{"compound": "FeAu5", "space_group": "Cmmm, #65", "method": "DFT (r2SCAN)", "remark": "not the ground state", "net spin moment [μB per atom]": 0.56}
{"compound": "Cs3FeSe4", "space_group": "I4/mmm", "method": "vdW-DF-C09", "remark": "not the ground state", "net spin moment [μB per atom]": 0.47}
{"compound": "UHf2O6", "space_group": "C2/m, #12", "method": "OFR2", "net spin moment [μB per atom]": 0.22}
{"compound": "MnNbO3", "space_group": "R-3c", "method": "DFT (PBEsol)", "net spin moment [μB per atom]": 0.82}
{"compound": "NiNbO3", "space_group": "R-3c, #167", "method": "DFT (r2SCAN)", "net spin moment [μB per atom]": 0.20}
{"compound": "Co2Pt2PdNi", "space_group": "P4mm", "system": "-0.75% biaxial strain in the (001) plane", "method": "AM05", "net spin moment [μB per atom]": 0.91}
{"compound": "Ti3Cu2In3", "space_group": "P-62m, #189", "method": "DFT (PBEsol)", "net spin moment [μB per atom]": 0.03}
{"compound": "Co3Ag4Cu", "space_group": "P2/m, #10", "system": "under biaxial strain of +1.5% in the (001) plane, other dimensions fixed", "method": "DFT (PBEsol)", "net spin moment [μB per atom]": 0.63}
{"compound": "Zr5FeZn4", "space_group": "P4/mmm, #123", "method": "DFT (PBEsol)", "net spin moment [μB per atom]": 0.05}
{"compound": "nickel titanium trioxide (NiTiO3)", "space_group": "R32, #155", "system": "-4.5% (0001) biaxial strain", "method": "mBEEF", "remark": "not the ground state", "net spin moment [μB per atom]": 0.40, "experimental value": "unstrained NiTiO3 (R-3): saturation moment per atom 0.446 μB (in a saturating field, 1.5 K, pulsed-field magnetisation)"}
{"compound": "FePd3Ni4", "space_group": "Immm", "method": "vdW-DF2", "net spin moment [μB per atom]": 0.84}
{"compound": "SrMnCdP", "space_group": "P4/nmm, #129", "method": "DFT (PBEsol)", "net spin moment [μB per atom]": 0.33}